PBE run on CsK5Cl6 (C2/m), Te substituting for Cl (next to 6 K), 16.7% Te (remark: doubtful: the moment doesn't fit the electron count, so bands are partly filled on this k-mesh) finished: total magnetization of the cell = 0.600 μB, maximum atom-resolved spin moment = 0.222 μB
PBEsol run on delta-HfN finished: electronic DOS in a window of about ±0.4 eV centered on the Fermi energy = 0.280 states/eV per atom
HSE06@PBE run on ordered InSe0.5S0.5 (No. 160), isolated sheet, 2 ML finished: calculated Eg (direct) = 1.857 eV
SevenNet-0 (machine-learned potential) run on ordered Sc0.6In0.4N (No. 12) finished: cell volume per atom = 12.1 A^3/atom
LDA run on Au2O3 (Fdd2), neutral O vacancy (3-fold site), 30-atom cell finished: calculated largest gap near EF = 0.428 eV, calculated E_gap (HOMO-LUMO) = 0.428 eV
PBE run on InAs finished: cell volume per atom = 29.7 A^3/atom [expt.: volume = 27.79 Å³/atom (diffraction)]
PBEsol run on Mn3Fe3Sb2P (No. 174) (remark: doubtful: it relaxed to a cell whose proportions differ from the given one's by over 8%) finished: cell volume per atom = 13.8 A^3/atom
PBE run on ordered NiGe0.5Si0.5(100) surface (No. 4), film thickness 9.3 Å finished: electronic DOS in a window of about ±0.2 eV centered on the Fermi energy = 0.409 states/eV per atom
HSE06@PBE run on Si(001) surface (No. 12), d_slab = 14.1 Å, hydrogen termination finished: calculated bandgap = 1.36 eV [expt.: bulk Si (Fd-3m): band gap = 1.11 eV (300 K)]
r2SCAN run on Ru, cobalt at a substitutional site (Co_Ru), doped with 6.25% cobalt finished: electronic DOS in a window of about ±0.4 eV centered on the Fermi energy = 0.888 states/eV per atom
LDA run on ordered In0.5Al0.5P0.25As0.75 (No. 6), lead substituting for indium (Pb_In) (next to 3 As and 1 P), doped with 12.5% lead finished: lattice parameter along the a axis = 5.791 Å, lattice parameter b = 4.080 Å, cell parameter along the c axis = 8.238 Å, mean dopant-site bond length (CN = 4) = 2.725 Å, change in average atomic volume = 1.339 %
r2SCAN run on CSi5 (No. 187), boron substituting for silicon (B_Si) (site 1 of 5), doped with 3.33% boron finished: lattice parameter along the a axis = 3.525 Å, cell parameter along the c axis = 18.01 Å, mean shortest interatomic distance from the doping site = 1.692 Å, change in average atomic volume = -3.130 %
MACE-MPA-0 (machine-learned potential) run on CdGeN2(11-20) surface (No. 156), film thickness 4.9 Å finished: E_surf = 0.84 J/m²
r2SCAN run on rutile VO2(100) surface (No. 136), film thickness 6.8 Å finished: electronic DOS in a window of about ±0.2 eV centered on the Fermi energy = 0.345 states/eV per atom, degree of spin polarisation around EF = 100 %, maximum atom-resolved spin moment = 1.223 μB
r2SCAN run on ZnO(110) surface (No. 216), film thickness 9.7 Å finished: ionization potential = 6.20 eV [expt.: ZnO (P63mc): ionisation energy = 7.47 eV (valence band maximum relative to vacuum)]
PBEsol run on VW3Ge2Si6 (C2/m), (100) surface, 7.9 Å film finished: avg. NN distance rNN = 2.528 Å, slab thickness d between the centres of the outermost atoms = 7.063 Å, separation of the closest pair of atoms = 2.417 Å
BLYP run on Lu2Zn17 (No. 166), cadmium substituting for zinc (Cd_Zn) (10-fold site), on 1 of 34 sublattice sites (remark: doubtful: it includes the strain energy of another functional's geometry) finished: substitutional energy = 1.07 eV
PBEsol run on WMoN2 (P3m1), (11-20) surface, 8.7 Å film finished: E_surf = 1.53 J/m²
PBE run on Hf2PtCu(110) surface (No. 123), film thickness 7.0 Å finished: work function Φ = 4.00 eV
PET-OMat-S (machine-learned potential) run on ordered Si0.375Ge0.625 (No. 215) finished: highest Gamma-point phonon wavenumber of the calculated cell = 391.4 1/cm, mixing enthalpy (reference states: Si and Ge, both in space group Fd-3m) = 22.04 meV atom⁻¹
PBE run on TaNbCN (No. 156) finished: cell volume per atom = 11.2 A^3/atom
PBEsol run on ordered Ge0.5Si0.5O2(001) surface (No. 14), film thickness 7.0 Å finished: ionization potential = 7.25 eV
PBE+D3 run on monoclinic InSe, isolated sheet, 4 ML finished: ionization potential = 5.42 eV
PBEsol run on ordered CdSe0.5Te0.5(11-20) surface (No. 156), film thickness 4.4 Å (remark: doubtful: it includes the strain energy of another functional's geometry) finished: E_surf = 0.23 J/m²
PBE run on Zn2SSe (P3m1), neutral O interstitial, 36-atom cell, from the pure elements finished: E_f = 0.11 eV
HSE06@PBE run on MgZrO3 (No. 161) finished: calculated Eg (direct) = 6.771 eV
PBEsol run on ZrSb (P213), (001) surface, 11.2 Å film finished: avg. NN distance rNN = 2.910 Å, slab thickness d between the centres of the outermost atoms = 9.863 Å, separation of the closest pair of atoms = 2.860 Å
AM05 run on TiAu2 (No. 139) finished: net magnetization = 0.01 μB/atom
HSE06+D3(BJ) run on YScTa2O8 (No. 3), neutral oxygen self-interstitial (O_i), 24 atoms per supercell finished: calculated largest gap near EF = 5.495 eV, calculated E_gap (HOMO-LUMO) = 5.495 eV
PBEsol run on AgInGe2O6 (No. 148) finished: me* = 0.30 mₑ
PBE+D3(BJ) run on MgZnO2 (Pmn21), (100) surface, 9.9 Å film finished: conduction band minimum below the vacuum level = 3.45 eV
AM05 run on TiSn2S6 (No. 12) (remark: doubtful: it includes the strain energy of another functional's geometry) finished: formation energy per atom = -0.67 eV/atom